First-principles data

[PBEsol+U] Pb3ZrTi2O9 in Pmm2, No. 25, N_O defect (site 2 of 6), 1 in every 18 substituted: computed largest gap near E_F = 2.199 eV, computed energy separation between the highest filled and lowest empty states = 0.000 eV
[HSE06] K2NaNb3O9 in P3m1, No. 156: computed largest gap near E_F = 3.719 eV, computed energy separation between the highest filled and lowest empty states = 3.719 eV
[PBE+D3(BJ)] BiSb5S4Te5 in P1, No. 1, V_Sb^{0} defect (site 3 of 5), supercell of 30 atoms: computed largest gap near E_F = 0.206 eV, computed energy separation between the highest filled and lowest empty states = 0.000 eV
[HSEsol] YAl2N3 in Cmc21, Zn substituting for Al, 25% Zn: computed largest gap near E_F = 2.462 eV, computed energy separation between the highest filled and lowest empty states = 0.344 eV, net magnetic moment of the simulation cell (spin only) = 1 Bohr magnetons, largest local magnetic moment (spin contribution) = 0.298 Bohr magnetons
[HSE06] ordered YAl0.5In0.5N2 in R3m, No. 160: computed largest gap near E_F = 2.013 eV, computed energy separation between the highest filled and lowest empty states = 2.013 eV
[r2SCAN] Y3Sc2Al2N7 in R3m, No. 160: computed largest gap near E_F = 0.522 eV, computed energy separation between the highest filled and lowest empty states = 0.522 eV
[r²SCAN+rVV10] ordered MoS0.5Se1.5 in P3m1, No. 156, Re_Mo defect (next to 6 Se), 1 in every 8 substituted: computed largest gap near E_F = 0.615 eV, computed energy separation between the highest filled and lowest empty states = 0.000 eV
[LDA] BN in P-6m2, O substituting for N (site 1 of 2), 1 in 18: computed largest gap near E_F = 3.792 eV, computed energy separation between the highest filled and lowest empty states = 0.000 eV; vs measured: undoped BN (P-6m2): optical gap 6.04 eV (deep-UV cryogenic micro-photoluminescence of the exciton)
[LDA] SnPtS2Se2 in P3m1, No. 156, Ga_Sn defect, 1 in every 4 substituted: computed largest gap near E_F = 0.237 eV, computed energy separation between the highest filled and lowest empty states = 0.000 eV
[HSE06@PBE] ordered K0.5Li0.5NbO3 in P1, No. 1, Ta_Nb defect (3-fold site), 1 in every 6 substituted: computed largest gap near E_F = 5.986 eV, computed energy separation between the highest filled and lowest empty states = 5.986 eV
[HSE03] Na2Ta4O11 in R-3c: computed largest gap near E_F = 4.703 eV, computed energy separation between the highest filled and lowest empty states = 4.703 eV; vs measured: band gap 4.1 eV (powder, UV-vis diffuse reflectance)
[r2SCAN] ordered Na0.5Li0.5NbO3 in R3, No. 146, H_O defect (4-fold site), 1 in every 24 substituted: computed largest gap near E_F = 3.221 eV, computed energy separation between the highest filled and lowest empty states = 0.000 eV